r2SCAN meta-GGA gives CdZnS2 [P3m1] (+1.2% biaxial strain in the (10-10) plane) a computed minimum direct band gap of 1.579 eV. PBE0 gives cubic perovskite BaO3Ti a computed minimum direct band gap of 3.975 eV. As measured, it has a band gap of 3.41 eV (thermal gap from high-temperature equilibrium conductivity (above 600 C), conductivity minimum vs PO2). PBE0@PBE predicts that CuAu-ordered GaAs0.5P0.5 (-4.5% biaxial strain parallel to (001)) has a computed minimum direct band gap of 2.835 eV. In the lab, GaAs0.5P0.5 (alloy, F-43m) shows a smallest direct gap of 2.04 eV (polycrystal, 1e+17 carriers per cm³, 300 K, electroreflectance). GGA-PBEsol predicts that Hf2MgO6Zn [R3, rhombohedral] has a computed minimum direct band gap of 4.487 eV. DFT-LDA gives ordered Ge0.25Si0.75 [R3m, rhombohedral] a computed minimum direct band gap of 1.092 eV. GFN1-xTB (tight binding) predicts that 3C-SiC [F-43m] (+3% uniaxial strain along [110], other dimensions held) has a computed minimum direct band gap of 3.632 eV. Experimentally, unstrained SiC (3C, F-43m) has a smallest direct gap of 6.0 eV (298 K). GGA-PBE gives polar orthorhombic O2Zr (-1.5% biaxial strain parallel to (001)) a computed minimum direct band gap of 3.943 eV. Experiment gives unstrained O2Zr (monoclinic, P21/c) a smallest direct gap of 5.3 eV (electron energy loss spectroscopy). GW (G0W0@PBE) predicts that wurtzite AlSb [P63mc, hexagonal] has a computed minimum direct band gap of 1.701 eV. As measured, AlSb (cubic) has a smallest direct gap of 2.3 eV (4.2 K, at the Γ point). GGA-PBE predicts that GeMg2O6Sn [R3, rhombohedral] (+2% biaxial strain parallel to (11-20)) has a computed minimum direct band gap of 2.155 eV. AM05 gives kesterite-type Cu2S4SnZn (uniaxial strain ∥ [001]: +1.5%) a computed minimum direct band gap of 0.230 eV. GW (G0W0@PBE) gives S4Se2Sn3 [Cm, monoclinic] (-2.25% biaxial strain parallel to (001)) a computed minimum direct band gap of 1.628 eV. HSE06@PBE predicts that BaCaO8W2 [I-4, tetragonal] (-0.5% biaxial strain parallel to (001)) has a computed minimum direct band gap of 6.139 eV. mBJ gives In2Na2O3Se [Imm2, orthorhombic] a computed minimum direct band gap of 1.964 eV. DFT-LDA predicts that ordered SnS0.5Se0.5 [Pmn21, orthorhombic] has a computed minimum direct band gap of 0.750 eV. PBE+D4 predicts that rock-salt BrCs has a computed minimum direct band gap of 4.353 eV. In the lab, BrCs (Pm-3m) shows a band gap of 7.3 eV. GFN1-xTB (tight binding) predicts that a two-dimensional crystal of PtS4Zr (+2% in-plane uniaxial strain perpendicular to the shortest lattice vector, other dimensions fixed) has a computed minimum direct band gap of 0.940 eV.